Simulation summary

triclinic CuZnGa4S8 (P1) | PBEsol (remark: the magnetic order is undecided) | largest atom-resolved magnetic moment: 0.17 Bohr magnetons | μ0M: 0.03 T | unsigned degree of spin polarisation at EF: 39 % | energy of the lowest non-ferromagnetic order relative to the ferromagnetic state: 1 meV per magnetic atom
Mn3O4(OH)2 (C2/m) | r2SCAN+U+rVV10 | largest atom-resolved magnetic moment: 3.29 Bohr magnetons | μ0M: 0.00 T | energy of the lowest non-ferromagnetic order relative to the ferromagnetic state: -6 meV per magnetic atom
tetragonal NaAlCrF6 (P42nm) | r2SCAN+U (remark: the magnetic order is undecided) | largest atom-resolved magnetic moment: 3.20 Bohr magnetons | μ0M: 0.44 T | energy of the lowest non-ferromagnetic order relative to the ferromagnetic state: 0.0 meV per magnetic atom
Mg3Cr2O6 (C2/m) | r2SCAN+U | largest atom-resolved magnetic moment: 2.44 Bohr magnetons | μ0M: 0.00 T | energy of the lowest non-ferromagnetic order relative to the ferromagnetic state: -19 meV per magnetic atom
tetragonal LaAcNiO4 (I4mm) | r²SCAN | largest atom-resolved magnetic moment: 1.51 Bohr magnetons | μ0M: 0.00 T | energy of the lowest non-ferromagnetic order relative to the ferromagnetic state: -179 meV per magnetic atom
rhombohedral YCoNi2 (R-3m) | PBEsol | largest atom-resolved magnetic moment: 1.35 Bohr magnetons | μ0M: 0.30 T | unsigned degree of spin polarisation at EF: 45 % | energy of the lowest non-ferromagnetic order relative to the ferromagnetic state: 41 meV per magnetic atom
Cu2AlCrO4 (R-3m) | r2SCAN+U | largest atom-resolved magnetic moment: 2.40 Bohr magnetons | μ0M: 0.00 T | energy of the lowest non-ferromagnetic order relative to the ferromagnetic state: -32 meV per magnetic atom
CoMnF4 (C2/m) | r2SCAN+U | largest atom-resolved magnetic moment: 4.23 Bohr magnetons | μ0M: 0.80 T | energy of the lowest non-ferromagnetic order relative to the ferromagnetic state: -15 meV per magnetic atom
orthorhombic RbCuCl3 (Pnma) | r²SCAN (remark: the magnetic order is undecided) | largest atom-resolved magnetic moment: 0.59 Bohr magnetons | μ0M: 0.09 T | energy of the lowest non-ferromagnetic order relative to the ferromagnetic state: 2 meV per magnetic atom
rhombohedral NaNiAsO4 (R-3) | r2SCAN+U | largest atom-resolved magnetic moment: 1.71 Bohr magnetons | μ0M: 0.00 T | energy of the lowest non-ferromagnetic order relative to the ferromagnetic state: -3 meV per magnetic atom
tetragonal Cu2SiO4 (I41/a) | BEEF-vdW | largest atom-resolved magnetic moment: 0.53 Bohr magnetons | μ0M: 0.00 T | energy of the lowest non-ferromagnetic order relative to the ferromagnetic state: -46 meV per magnetic atom
cubic NpPd2Te (Fm-3m) | r2SCAN+rVV10 | largest atom-resolved magnetic moment: 3.64 Bohr magnetons | μ0M: 0.00 T | unsigned degree of spin polarisation at EF: 0.0 %
rhombohedral Sr4Fe3SnO12 (R-3) | r2SCAN+U | largest atom-resolved magnetic moment: 3.47 Bohr magnetons | μ0M: 0.59 T | unsigned degree of spin polarisation at EF: 100 % | energy of the lowest non-ferromagnetic order relative to the ferromagnetic state: 48 meV per magnetic atom
Li4GaCr3O8 (P2/m) | r2SCAN+U | largest atom-resolved magnetic moment: 2.43 Bohr magnetons | μ0M: 0.00 T | energy of the lowest non-ferromagnetic order relative to the ferromagnetic state: -33 meV per magnetic atom
tetragonal CrO2 (I41/amd) | r2SCAN+U | largest atom-resolved magnetic moment: 1.89 Bohr magnetons | μ0M: 0.74 T | unsigned degree of spin polarisation at EF: 100 % | energy of the lowest non-ferromagnetic order relative to the ferromagnetic state: 92.5 meV per magnetic atom [experiment: CrO2 (tetragonal, P42/mnm): saturation magnetisation 0.616 T (powder, acicular recording particles)]
tetragonal CsTiCl4 (P4/mmm) | r2SCAN+U+rVV10 (remark: the magnetic order is undecided) | largest atom-resolved magnetic moment: 0.82 Bohr magnetons | μ0M: 0.00 T
monoclinic Sr2YRuO6 (P21/c) | HSE06 | largest atom-resolved magnetic moment: 1.67 Bohr magnetons | μ0M: 0.00 T | energy of the lowest non-ferromagnetic order relative to the ferromagnetic state: -23 meV per magnetic atom [experiment: ordered moment 1.85 μB (powder, for Ru, 4.2 K, neutron diffraction)]
monoclinic Cr3Hf2Ta2O12 (C2/m) | PBE | largest atom-resolved magnetic moment: 2.96 Bohr magnetons | μ0M: 0.00 T | energy of the lowest non-ferromagnetic order relative to the ferromagnetic state: -22.9 meV per magnetic atom
tetragonal Sr3Fe2O5I2 (I4/mmm) | r2SCAN+U | largest atom-resolved magnetic moment: 3.75 Bohr magnetons | μ0M: 0.00 T | energy of the lowest non-ferromagnetic order relative to the ferromagnetic state: -285 meV per magnetic atom
trigonal LiEu3N2 (P-3m1) | r²SCAN | largest atom-resolved magnetic moment: 6.52 Bohr magnetons | μ0M: 1.79 T | unsigned degree of spin polarisation at EF: 86 % | energy of the lowest non-ferromagnetic order relative to the ferromagnetic state: 10 meV per magnetic atom
cubic MnNi2Be (Fm-3m) | r²SCAN | largest atom-resolved magnetic moment: 3.42 Bohr magnetons | μ0M: 1.35 T | unsigned degree of spin polarisation at EF: 19 % | energy of the lowest non-ferromagnetic order relative to the ferromagnetic state: 50 meV per magnetic atom
orthorhombic Gd2Ni2Ga (Immm) | r²SCAN | largest atom-resolved magnetic moment: 7.19 Bohr magnetons | μ0M: 1.85 T | unsigned degree of spin polarisation at EF: 20 % | energy of the lowest non-ferromagnetic order relative to the ferromagnetic state: 8 meV per magnetic atom
hexagonal TlCoCl3 (P63/mmc) | r2SCAN+U | largest atom-resolved magnetic moment: 2.66 Bohr magnetons | μ0M: 0.00 T | energy of the lowest non-ferromagnetic order relative to the ferromagnetic state: -9.2 meV per magnetic atom
orthorhombic Cr2O3F3 (Fdd2) | r2SCAN+rVV10 | largest atom-resolved magnetic moment: 1.48 Bohr magnetons | μ0M: 0.37 T | energy of the lowest non-ferromagnetic order relative to the ferromagnetic state: 95 meV per magnetic atom